{"formula": "orthorhombic Cd2Sn2S3Se", "sg": "Pmm2, #25", "xc": "GGA-PBEsol", "calculated smallest direct gap [eV]": 0.411}
{"formula": "monoclinic Bi2AsSe2", "sg": "C2/m, #12", "xc": "HSE06+D3(BJ)", "calculated smallest direct gap [eV]": 0.526}
{"formula": "tetragonal InRb2Br4Cl", "sg": "I4mm, #107", "xc": "CAM-B3LYP", "calculated smallest direct gap [eV]": 6.545}
{"formula": "B-Ta2O5", "case": "(100)-plane biaxial strain: +2%, cell clamped out of plane", "experiment": "unstrained Ta2O5 (Amm2): band gap = 4.0 eV (powder, diffuse reflectance)", "xc": "evGW@r2SCAN", "calculated smallest direct gap [eV]": 5.418}
{"formula": "C7H6ClNO4S", "sg": "P-1", "xc": "rVV10", "calculated smallest direct gap [eV]": 2.521}
{"formula": "wurtz-stannite ZnCu2SiS4", "case": "uniaxial strain ∥ [001]: -0.75%", "experiment": "unstrained ZnCu2SiS4 (wurtz-stannite, Pmn21): smallest direct gap = 3.32 eV (300 K)", "xc": "DD-r2SCANH", "calculated smallest direct gap [eV]": 2.807, "median energy of the optical transitions [eV]": 7.327}
{"formula": "monoclinic C6H3Cl2NO2", "sg": "P2_1/m, #11", "case": "pressurized to 4 GPa", "xc": "DSH", "calculated smallest direct gap [eV]": 4.324}
{"formula": "monoclinic PO2", "sg": "P2_1/c, #14", "xc": "DD-r2SCANH", "calculated smallest direct gap [eV]": 7.979}